copper(I) gallium oxide (Pna21), (010)-plane biaxial strain: -2.4%, cell clamped out of plane by hybrid DFT (HSE06) (remark: doubtful) → calculated E_g (direct) 1.052 eV [expt.: unstrained CuGaO2 (Pna21): band gap = 1.47 eV (powder, diffuse reflectance absorption edge)]
CaCrF6 (R-3m), lattice fixed to that of SrCrF6 by DFT-PBEsol → magnetization M 0.2 Bohr magnetons per atom
D022 NbNi3, -0.75% biaxial strain parallel to (001) by DFT (r2SCAN) → a-axis length 3.578 angstrom, c lattice constant 7.476 angstrom, crystal density 9.333 g/cm3, average nearest-neighbor distance ⟨d_NN⟩ 2.530 angstrom, shortest Ni–neighbor distance in the first coordination shell 2.530 angstrom, first-shell Ni bond distance (max.) 2.587 angstrom [expt.: unstrained NbNi3 (γ'' (body-centred tetragonal), I4/mmm): a = 3.624, c = 7.406 Å]
YOCl (R-3m) by rev-vdW-DF2 → C13 15.57 GPa, C33 38.96 GPa, C44 8.85 GPa, isotropic Poisson ratio (VRH) 0.284
TaW7 (C2/m), -0.8% uniaxial strain along [100] by DFT-PBEsol → density of states within about 0.2 eV of the Fermi energy 0.386 states/eV per atom, strain energy per atom 1.109 meV atom⁻¹, σ (uniaxial, tension positive) -2.792 GPa
MgHg3STe3 (Amm2) by PET-OMat-S (machine-learned potential) → volume per atom 34 Å³ per atom
C10H10Br4 (P21/c), 2 GPa by rVV10 → frequency of the lowest Γ-point optical mode (negative values denote imaginary frequencies) 33.99 1/cm
FeCu12In3 (P4/mmm), lattice fixed to that of FePt12In3 by DFT-PBEsol → density of states within about 0.4 eV of the Fermi energy 0.482 states/eV per atom, spin polarization P close to the Fermi level -30.17 %, maximum site-projected spin moment 2.893 Bohr magnetons